Q: What does DFT (r2SCAN) give for K2C2O4·H2O (C2/c)?
A: The ε(0) is 5.2.

Q: What does DFT (r2SCAN) give for monoclinic hafnium(IV) fluoride?
A: The ε(0) is 10.8.

Q: What does PBEsol+U give for IrMgO6Sr3 (R-3c, no. 167)?
A: The ε(0) is 14.6.

Task: estimate the DFT (r2SCAN) result for caesium lithium sulphate (CsLiSO4) (P21/c, no. 14).
Answer: ε(0) 6.5

Task: estimate the r²SCAN and r²SCAN+rVV10 result for CdZnTe2 (R3m).
Answer: ε(0) 10.6

Q: What does DFT (r2SCAN) give for lithium ditungstate (Li2W2O7) (P-1, no. 2)?
A: The ε(0) is 9.3.
As measured, Li2W2O7 (P-1) has a static permittivity of 12.2 (polycrystal, 94.1% dense, microwave measurement at 9.8 GHz).

Task: estimate the r²SCAN and r²SCAN+rVV10 result for Cl5Cs2Tl (Pnma, no. 62) (remark: has imaginary modes).
Answer: ε(0) 8.7

Task: estimate the DFT (r2SCAN) result for BeGeP2 (I-42d).
Answer: ε(0) 10.7

Q: What does r²SCAN and r²SCAN+rVV10 give for inverse perovskite Ba3GeO (Pnma, no. 62)?
A: The ε(0) is 34.1.

Q: What does DFT (r2SCAN) give for Ca2YVO6 (P21/c)?
A: The ε(0) is 96.3.

Task: estimate the r²SCAN+U result for MgNiF6 (R-3).
Answer: ε(0) 5.3

Task: estimate the r²SCAN and r²SCAN+rVV10 result for In5P3S3 (Pmm2, no. 25).
Answer: ε(0) 11.6